Simulation summary

Formula, Symmetry, Case, Method, Remark, Result, lab value
Se, P212121, -, r2SCAN-L, -, calculated widest band gap in the vicinity of the Fermi level 1.549 eV; calculated energy separation between the highest filled and lowest empty states 1.549 eV, "Se (hexagonal selenium, P3121): band gap 1.8 eV (quoted experimental value)"
tetragonal Fe2 Ta5 Ti1, #115, -, MACE-MPA-0 (machine-learned potential), -, average volume per atom 16.0 Å³ per atom, -
hexagonal yttrium selenide fluoride (YSeF), #194, "As atom occupying a Se lattice site, 1 in 8", BLYP, "doubtful: the moment doesn't fit the electron count, so bands are partly filled on this k-mesh", total spin magnetic moment of the cell 0.778 μB; maximum local spin moment 0.328 μB, -
hexagonal Al1 Cu1 Mg2, #194, -, r²SCAN, -, average DOS within approximately ±0.2 eV of the Fermi level 0.245 states/eV per atom, -
tetragonal Ag1 Sc1 Te2, #113, "neutral missing Te atom, 32-atom cell, from the pure elements", r²SCAN, -, ΔE_f 2.49 eV, -
Na2LiBiO4, Fmmm, -, r²SCAN, -, mean nearest-neighbour (NN) distance of sodium for a coordination number of 6 2.381 Å, -
Ag1 Au1 Hf1, -, "(110) thin film, about 8 Å thick, with Cd for the outermost Ag", r²SCAN, -, average DOS within approximately ±0.2 eV of the Fermi level 0.628 states/eV per atom, -
TiSnSb, Fddd, "(100) surface, 8.2 Å film", r²SCAN, -, average nearest-neighbor distance 2.766 Å; film thickness measured between the outermost atomic centers 6.880 Å; min. internuclear distance 2.693 Å, -